Formula; Space group; System; experiment; Method; Remark; Result
Hf5Ge3B; P63/mcm; (11-20) surface; -; DFT-r2SCAN; -; work function 4.36 eV
PbSn2Po3; I4/mmm; (001) surface; -; r2SCAN+rVV10; -; ionization potential 4.33 eV
cristobalite-like GeSe2; No. 122; -; -; r2SCAN+rVV10; -; "lattice thermal conductivity along a at 300 K by the Boltzmann equation in r2SCAN 3.02 W/(m K); lattice thermal conductivity along b at 300 K by the Boltzmann equation in r2SCAN 3.02 W/(m K); lattice thermal conductivity along c at 300 K by the Boltzmann equation in r2SCAN 4.75 W/(m K); free path beyond which half of the heat is carried at 300 K by the Boltzmann equation in r2SCAN 27.5 nm; mean lattice thermal conductivity with one isotope of each element at 300 K by the Boltzmann equation in r2SCAN 3.72 W/(m K); share of the heat-carrying phonons' scattering that is by four-phonon collisions at 300 K by the Boltzmann equation in r2SCAN 12.0 %"
orthorhombic AsCsGa2O9RbTa; No. 19; -; -; DD-r2SCANH with spin-orbit coupling; -; theoretical band gap 7.24 eV
hexagonal BeSiZr; No. 194; spin-orbit: if heavy; -; phonons alone in r2SCAN, at 300 K; -; "phonon-limited resistivity at 300 K in r2SCAN, with any correction for spin-orbit coupling 14.67 μΩ cm; mean free path of electrons at 300 K in r2SCAN, with any correction for spin-orbit coupling 30.8 nm"
orthorhombic C3Er3Fe2; No. 62; -; -; DFT-r2SCAN; -; volume 15.0 Å³ per atom
rhombohedral Fe2MgO6Pd; No. 146; (10-14) facet; -; r2SCAN+U; may be polar; surface energy 1.48 J/m²
orthorhombic B2CoRu; No. 31; -; -; DFT-r2SCAN; -; "density 8.70 g/cm³; energy above competing phases 123 meV/atom; cohesive energy 6.05 eV/atom; states at Fermi level 0.56 per eV per atom"
Ir4GeSi3; Pm; -; -; DFT-r2SCAN; -; "density 13.24 g/cm³; energy above competing phases 19 meV/atom; cohesive energy 6.40 eV/atom; states at Fermi level 0.45 per eV per atom"
KSiAs; P63mc; -; -; r2SCAN+rVV10; -; net moment 0.00 μB per atom
monoclinic CuLiO2; No. 14; -; -; r2SCAN+U; -; volume 8.9 Å³ per atom
hexagonal HgS2Ta; No. 194; start: r²SCAN; -; G₀W₀@r2SCAN; -; "lifetime of electrons at 2 eV by G0W0 15.9 fs; inelastic mean free path of electrons at 2 eV by G0W0 10.3 nm; lifetime of holes at 2 eV by G0W0 3.8 fs; inelastic mean free path of holes at 2 eV by G0W0 1.2 nm; inelastic mean free path of electrons at 5 eV by G0W0 0.7 nm"
orthorhombic As3IrSi3; No. 36; -; -; DFT-r2SCAN; -; bulk modulus 115 GPa
cubic Bi2O6Zn3; No. 217; gap: G0W0; -; G₀W₀@r2SCAN; -; theoretical least direct gap by G0W0, before the exciton 4.34 eV
β-AlCuO2; -; (001) facet; -; DFT-r2SCAN; may be polar; surface energy 1.26 J/m²
Cs3RbPb2Ge2; C2; -; -; r2SCAN+rVV10; -; volume 43.0 Å³ per atom
orthorhombic BiKO6TiV; No. 28; -; -; a learned potential, on a structure that the potential relaxed and DFT didn't; -; "volume by a learned potential, on a structure that it relaxed and DFT didn't 12.45 Å³ per atom; formation energy by a learned potential, on a structure that it relaxed and DFT didn't -2.404 eV per atom; energy above rivals by a learned potential, on a structure that it relaxed and DFT didn't 22 meV per atom"
orthorhombic ordered Ge0.5Si0.5O2; No. 65; -; -; DFT-HSE06; -; "theoretical least direct gap 5.29 eV; theoretical band gap with spin-orbit coupling 5.29 eV"
Sc2AsSe; R-3m; -; -; DFT-PBEsol; -; resistivity at 300 K of a square wire 8 nm wide 35.2 μΩ cm
orthorhombic NO2Ti2; No. 71; -; -; DFT-r2SCAN; -; energy of formation -2.77 eV per atom
hexagonal Na2O2; No. 189; -; formation enthalpy -510.9 kJ/mol (298 K); DFT-r2SCAN; -; energy of formation -1.20 eV per atom
monoclinic MgN6Sc3Zr2; No. 12; -; -; r2SCAN, from the optical spectrum; -; plasma energy of the free electrons 4.08 eV
tetragonal Ge2Pd5Sn; No. 140; wavelength: 1240, thickness: 10; -; r2SCAN, for the best-conducting or the mean polarisation; above a zero of ε1 at 3.27 eV that is too damped to count; energy of the lowest plasmon for the best-conducting or the mean polarisation 16.12 eV
tetragonal Ba2Pd; No. 136; pH: 7; -; a Pourbaix diagram (r2SCAN, with tabulated energies of ions and oxides); -; "driving force to decompose in water at pH 7 and 0 V 3.11 eV per atom; share of its atoms other than O and H that dissolve or leave as gas at pH 7 and 0 V 67 %; volume of the solids with oxygen that it turns into at pH 7 and 0 V, over its own 0.0"